| formula | symmetry | functional | result | experiment |
|---|---|---|---|---|
| Li2GeTe3 | Cmc21 | HSEsol | calculated smallest direct gap 1.84 eV; calculated Eg (with SOC) 1.23 eV; ρ_calc 4.38 g cm⁻³; decomposition energy ΔEd (compound minus competing phases) 36 meV per atom | - |
| PtSe2 | P-3m1 | HSE06 | calculated smallest direct gap 1.27 eV | - |
| RbCuHfSe3 | P2_1/m | HSE06 | calculated smallest direct gap 1.19 eV | RbCuHfSe3 (Cmcm): band gap 1.2 eV (powder, diffuse reflectance) |
| In2AlAs3 | I-4m2 | HSE06 | calculated smallest direct gap 1.05 eV | - |
| Sr2AuTaO6 | P2_1/m | r²SCAN | calculated smallest direct gap 1.36 eV | - |
| orthorhombic SnWO4 | - | HSE06 | calculated smallest direct gap 2.15 eV | SnWO4 (β (cubic), P213): band gap 2.7 eV (direct, approximate) |
| Y2HgO4 | P-3m1 | HSE06 | calculated smallest direct gap 3.84 eV; calculated Eg (with SOC) 3.58 eV | - |
| CaGd2Te4 | C2/m | HSE06 | calculated smallest direct gap 1.95 eV | - |
| HfSnO3 | R-3 | HSE06+D3 | calculated smallest direct gap 3.98 eV; ρ_calc 6.93 g cm⁻³; decomposition energy ΔEd (compound minus competing phases) 171 meV per atom | - |
| Cu2ZnSiSeS3 | P1 | HSE06 | calculated smallest direct gap 2.68 eV; calculated Eg (with SOC) 2.67 eV | - |
| ordered Hf0.25Zr0.75O2 | I-42m | HSE06 | calculated smallest direct gap 5.88 eV; calculated Eg (with SOC) 5.83 eV | - |
| Li2TeCl6 | P-31m | HSE06 | calculated smallest direct gap 3.43 eV | - |
| wurtzite-stannite Cu2HgSiS4 | - | HSE06 | calculated smallest direct gap 1.64 eV; calculated Eg (with SOC) 1.64 eV | - |
| Ca2AlCrO5 | Ima2 | HSE06 | calculated smallest direct gap 4.51 eV | - |
| Cu3ScSe3 | R-3 | HSE06 | calculated smallest direct gap 1.83 eV; calculated Eg (with SOC) 1.57 eV | - |
| ScMoO4 | P2/c | r²SCAN0 | calculated smallest direct gap 2.91 eV; ρ_calc 5.14 g cm⁻³; decomposition energy ΔEd (compound minus competing phases) 18 meV per atom | - |
| Sr2Al6O11 | Pnnm | HSE06 | calculated smallest direct gap 5.99 eV; calculated Eg (with SOC) 5.99 eV | - |
| Ca2ZrO4 | Pbca | HSE06 | calculated smallest direct gap 5.66 eV; calculated Eg (with SOC) 5.55 eV | - |
| Hg2BeTe3 | Cmc2_1 | r²SCANh | calculated smallest direct gap 1.26 eV; calculated Eg (with SOC) 0.99 eV; ρ_calc 7.29 g cm⁻³; decomposition energy ΔEd (compound minus competing phases) 17 meV per atom | - |
| Ag2SiSe3 | Cmc2_1 | HSE06 | calculated smallest direct gap 1.79 eV | - |
| CuMg2AlS4 | I-42m | HSE06 | calculated smallest direct gap 3.48 eV | - |
| monoclinic SrAl2O4 | - | HSE06 | calculated smallest direct gap 6.02 eV; ρ_calc 3.55 g cm⁻³; decomposition energy ΔEd (compound minus competing phases) -11 meV per atom | optical gap 6.5 eV (onset of fundamental absorption in VUV spectra) |
| CuMg2AlSe4 | I-4 | r²SCAN | calculated smallest direct gap 1.97 eV | - |
| Li3Sb2(BO3)3 | P2_1/c | r²SCANh | calculated smallest direct gap 4.65 eV; calculated Eg (with SOC) 4.49 eV; ρ_calc 3.87 g cm⁻³; decomposition energy ΔEd (compound minus competing phases) 117 meV per atom | - |
| RbCO2N4 | P-1 | HSE06 | calculated smallest direct gap 2.95 eV; ρ_calc 2.21 g cm⁻³; decomposition energy ΔEd (compound minus competing phases) 710 meV per atom | - |
| ZnSbO2Cl | P2_1/m | HSE06 | calculated smallest direct gap 4.25 eV | - |
| hexagonal YGaO3 | P63cm | HSE06 | calculated smallest direct gap 4.73 eV; calculated Eg (with SOC) 4.71 eV | - |
| WAs14O24 | P1 | r²SCANh | calculated smallest direct gap 4.67 eV; calculated Eg (with SOC) 4.61 eV; ρ_calc 4.01 g cm⁻³; decomposition energy ΔEd (compound minus competing phases) 96 meV per atom | - |
| AgCd2GaS4 | Cm | HSE06 | calculated smallest direct gap 1.29 eV; ρ_calc 4.64 g cm⁻³; decomposition energy ΔEd (compound minus competing phases) 59 meV per atom | AgCd2GaS4 (orthorhombic): density 4.7557 g/cm³ (X-ray density from lattice parameters); AgCd2GaS4 (Pmn21): band gap 2.15 eV (300 K) |
| Mg2CdZnS4 | I-42m | HSE06 | calculated smallest direct gap 3.44 eV; calculated Eg (with SOC) 3.41 eV; ρ_calc 3.25 g cm⁻³; decomposition energy ΔEd (compound minus competing phases) 16 meV per atom | - |
| Ca2Al4Si5O18 | Cccm | HSE06 | calculated smallest direct gap 6.52 eV | - |
| Mg2ZnAs2 | P3m1 | HSE06 | calculated smallest direct gap 1.46 eV; calculated Eg (with SOC) 1.07 eV | - |